formula  space group  case  functional  remark  result  measured
tetragonal SrCoNO2  P4/mmm, No. 123  +0.8% axial strain in the [110] direction  DFT (PBEsol)  -  net magnetic moment μ 0.08 μB/atom  -
rhombohedral nickelous oxide  R-3m, No. 166  -  DFT (PBE)  -  bulk modulus 196 GPa  bulk modulus = 170.99 GPa (trigonal, single crystal, 296 K, isothermal, Hill average, ultrasonic pulse)
monoclinic ScAl3N4  C2/m, No. 12  -  GLLB-SC  -  electron band mass 0.84 mₑ  -
hexagonal In2GaAlS6  P-6m2, No. 187  2 GPa  DFT (PBEsol)  -  volume change -2.257 %  -
zinc-blende ZnS  F-43m  -  DFT (r2SCAN)  without LO-TO splitting  highest optical phonon frequency at Γ 271 1/cm  highest zone-centre phonon = 277 cm⁻¹ (Raman scattering at room temperature)
tetragonal Pb2TiSnO6  I4mm, No. 107  biaxially strained by -1.5% in the (001) plane  DFT (PBEsol)  -  lattice parameter along the a axis 5.569 Å; c lattice constant 8.257 Å; calculated density 8.780 g/cm3; mean NN distance 2.057 Å; minimum distance from O to its nearest neighbors 1.858 Å; longest center-to-vertex distance in the O coordination polyhedron 2.157 Å  -
orthorhombic SrCaSn2O6  Pmma, No. 51  ordering with Pmma symmetry, 33% of pairs unlike  r²SCAN+D3(BJ)  doubtful: it includes the strain energy of another functional's geometry  energy relative to the ordered Imm2 structure 2.930 meV atom⁻¹  -
orthorhombic AlB2N3  Imm2, No. 44  shear strain of +2.25% between the [010] and [001] directions  HSE06@PBE  -  theoretical band-gap energy 4.43 eV  -
trigonal PbSbAsO6  P312, No. 149  biaxially strained by +2.4% in the (0001) plane  PET-OMAD-S (machine-learned potential)  -  average volume per atom 14.2 Å³/atom  -
La2CH2  I-4m2  -  vdW-DF-cx  -  formation energy per atom -0.09 eV/atom  -
In2Ga2SbAs3  R3m  -  DFT (r2SCAN)  -  average volume per atom 27.2 Å³/atom  -
orthorhombic LuCu6Al6  Immm, No. 71  -  PET-OMat-S (machine-learned potential)  -  average volume per atom 14.4 Å³/atom  -
tetragonal Pb2Sn2Se3S  I4/mmm, No. 139  2 GPa  DFT (r2SCAN)  -  volume change -3.408 %  -
Ga2AlAs3  I-4m2  -  vdW-DF-cx  -  bulk modulus 67 GPa  -
Ni6GaAl  P4/mmm  -  DFT (PBEsol)  -  average volume per atom 10.9 Å³/atom  -
Co3Pd2  I4/mmm  no spin  DFT (PBEsol)  -  average volume per atom 11.8 Å³/atom  -